DFT results

compound, space group, system, method, remark, calculated band gap [eV], observed
Sr2Nb2O7, Cmc21, -, HSEsol, -, 4.14, band gap = 3.9 eV (layered perovskite)
chalcopyrite AgFeSe2, I-42d, -, rev-vdW-DF2, -, 0.00, band gap = 0.23 eV (chalcopyrite)
Al2Mg3O12Si3, "Ia-3d, no. 230", -, HSE06, -, 7.08, "band gap = 8.7 eV (pyrope, 300 K, normal-incidence specular reflectance)"
Ba2InSe5Sm, "Cmc21, no. 36", using the r2SCAN-rVV10 relaxed structure, DD-r2SCANH, 4f levels left out, 2.39, -
CaGa2O4, Pna21, -, B3LYP, -, 5.04, -
rock-salt barium oxide, "Fm-3m, no. 225", with r2SCAN cell and atomic positions, B3LYP, -, 3.78, band gap = 4.2 eV (single crystal)
sulvanite Cu3NbS4, P-43m, on the r2SCAN structure, r2SCAN0, -, 3.47, -
S3SnZr, "Pnma, no. 62", -, rVV10, -, 1.00, "band gap = 1.16 eV (powder, optical measurement)"
Cu3LiS4Ti, "P-43m, no. 215", with r2SCAN cell and atomic positions, B3LYP, -, 2.96, "band gap = 2.23 eV (powder, diffuse reflectance)"
1T-titanium diselenide, -, -, HSE06+D3, -, 0.00, "band gap = 0.07 eV (1T, normal state (1x1x1), 300 K, earlier equilibrium experiments)"
rock-salt strontium sulfide, "Fm-3m, no. 225", using the r2SCAN-rVV10 relaxed structure, DD-RSH-CAM with spin-orbit coupling, -, 4.23, "band gap = 4.3 eV (rock salt, indirect)"
AgPd(IO3)3, P-1, on the r2SCAN structure, HISS, -, 4.27, -
antifluorite magnesium plumbide, -, -, optB88-vdW, -, 0.00, -
chalcopyrite AgAlSe2, I-42d, -, HSE06, -, 2.30, band gap = 2.55 eV (chalcopyrite)
B2BaCuO5, "C2, no. 5", -, B3LYP, -, 3.73, -
skutterudite iridium triantimonide, -, -, r2SCANh, -, 0.80, -
InNaSe2, "R-3m, no. 166", with r2SCAN cell and atomic positions, CAM-B3LYP, -, 4.27, -
AlInP2, "I-42d, no. 122", -, vdW-DF3-opt2, -, 1.67, "Al0.5In0.5P (alloy, F-43m): smallest direct gap = 2.61 eV (film, 6e+17 carriers per cm³, p-type cladding layer in laser structure, photoreflectance)"
monoclinic arsenic telluride, -, -, RPBE, it relaxed far from the starting structure, 0.49, "band gap = 1.0 eV (monoclinic, 0 K)"
Sr2YNbO6 (strontium yttrium niobate), "P21/c, no. 14", -, HSE06, -, 4.94, "band gap = 3.9 eV (powder, diffuse reflectance)"
ZnWO4 (zinc tungstate), "P2/c, no. 13", with r2SCAN cell and atomic positions, HISS, -, 5.13, -
calcite-type iron borate, -, structure optimized with r2SCAN+U, PBE0, -, 4.44, -
Nd2Te3 (neodymium(III) telluride), "Pnma, no. 62", using the r2SCAN-rVV10 relaxed structure, CAM-B3LYP, 4f levels left out, 2.78, Nd2Te3 (phase not stated): band gap = 0.8 eV
rhombohedral antimony triiodide, -, using the r2SCAN-rVV10 relaxed structure, HSE06 with spin-orbit coupling, -, 2.16, band gap = 2.3 eV